scheelite LaNbO4, +0.8% biaxial strain in the (001) plane by HSE → calculated band-gap energy 5.85 eV; vs measured: LaNbO4 (C2/c): optical gap 4.35 eV (from a fit that allows for excitons, at an unstated temperature, by diffuse reflectance, on a powder)